Q: What does GGA-PBEsol give for ordered Hg0.5Zn0.5S (space group No. 156)?
A: The ΔHf is -0.45 eV atom⁻¹.

Task: estimate the optB88-vdW result for Re4S2Se3Te3 (space group No. 156) (remark: doubtful: it includes the strain energy of another functional's geometry).
Answer: ΔHf 0.02 eV atom⁻¹

Q: What does GGA-PBEsol give for ordered Cd0.5Zn0.5S (space group No. 156) (biaxial ε∥ = +1%, (0001) plane)?
A: The minimum optical phonon frequency ω_min at the Γ point (imaginary modes negative) is 34.80 1/cm.

Q: What does MACE-MPA-0 (machine-learned potential) give for Hf4TaC5 (space group I4/mmm) (remark: without LO-TO splitting)?
A: The highest optical phonon frequency at Γ is 639 1/cm.

Q: What does optB88-vdW give for Ag3Sb (space group No. 221)?
A: The mean density of states in a window of roughly ±0.2 eV centred on EF is 0.303 states/eV per atom, the Fermi-surface average of vF is 10.51 10⁵ m/s, the Hill shear modulus is 20.11 GPa, the isotropic Young's modulus in the Voigt–Reuss–Hill (VRH) scheme is 55.91 GPa, the C11 is 105.5 GPa and the C12 is 74.76 GPa.

Task: estimate the TPSS result for In2S2Te (space group No. 109).
Answer: hole effective mass (harmonic mean over directions) 2.345 m_e

Q: What does rSCAN give for HfC (space group P63/mmc) (on the lattice of HfN)?
A: The mean density of states in a window of roughly ±0.2 eV centred on EF is 0.200 states/eV per atom.

Q: What does SevenNet-0 (machine-learned potential) give for AgCuAs2S2 (space group Pmn21) (-2% biaxial strain in the (010) plane)?
A: The mean atomic volume is 21.5 A^3/atom.

Q: What does SevenNet-l3i5 (machine-learned potential) give for GeBiSbTe4 (space group No. 3)?
A: The ΔHf is -0.09 eV atom⁻¹.

Q: What does GGA-PBEsol give for Cu3GaN (space group No. 221) (at 5 gigapascals)?
A: The calculated band gap is 0.00 eV.

Task: estimate the GGA-PBE result for MnFeO2 (space group No. 141).
Answer: magnetic moment per atom 2.14 μ_B/atom

Measurements on MoSe1.5Te0.5 (alloy, P63/mmc) find an optical gap of 1.42 eV (1 layer, photoluminescence peak).
Q: What does PBE0 give for ordered MoSe1.5Te0.5 (space group No. 156) (biaxial ε∥ = -2%, (0001) plane)?
A: The calculated Eg^dir is 2.385 eV.

Q: What does r²SCAN give for a nanosheet of TaWSe4?
A: The work function Φ is 5.43 eV.

Q: What does PET-MAD-S 1.6 (machine-learned potential) give for TiNbAlC (space group No. 187) (biaxial ε∥ = -0.5%, (0001) plane)?
A: The mean atomic volume is 14.0 A^3/atom.

Q: What does GGA-PBE give for monoclinic WO3 (space group P21/c)?
A: The minimum first-shell coordination distance d_min of W is 1.787 Å and the largest W–ligand distance in the first coordination shell is 2.148 Å.

Q: What does r²SCAN give for Hf2CN (space group R-3m) (+3% biaxial strain in the (11-20) plane)?
A: The mean atomic volume is 12.5 A^3/atom.

Task: estimate the GGA-PBEsol result for a nanosheet of W3S5Se (uniaxially strained by +2.25% along a shortest lattice vector, transverse dimensions unchanged).
Answer: CBM effective mass 0.30 m_e

Task: estimate the GGA-PBEsol result for SnGeSi2O8 (space group No. 71) (at 3 gigapascals) (remark: without LO-TO splitting).
Answer: highest optical phonon frequency at Γ 894 1/cm

Q: What does MACE-MPA-0 (machine-learned potential) give for Mg2SnGeO6 (space group No. 146) (biaxial ε∥ = -2%, (11-20) plane)?
A: The strain energy is 9.046 meV atom⁻¹ and the half-trace of the in-plane stress tensor (compression negative) is -6.995 GPa.

Task: estimate the GGA-PBE result for SiC (space group No. 12).
Answer: mean density of states in a window of roughly ±0.4 eV centred on EF 0.071 states/eV per atom

Q: What does GGA-PBE give for KYCr2O6 (space group P4/mmm)?
A: The magnetic moment per atom is 0.40 μ_B/atom.

Q: What does GGA-PBEsol give for ScInGa2O6 (space group R3) (+2.4% biaxial strain in the (0001) plane)?
A: The mean atomic volume is 11.1 A^3/atom.

Task: estimate the PET-OMat-S (machine-learned potential) result for Ga6N3P2As (space group No. 156) (biaxial ε∥ = -1.2%, (0001) plane).
Answer: mean atomic volume 16.2 A^3/atom

Experimentally, Se (P3221) has a band gap of 1.79 eV.
Q: What does PBE+D3(BJ) give for trigonal Se (space group No. 154)?
A: The calculated band gap is 0.44 eV.